When orthorhombic BaSn [Cmcm] is calculated with PBEsol, the volume per atom is 38.4 Å3/atom. In the lab, BaSn (Cmcm) shows a volume of 38.53 Å³/atom (diffraction).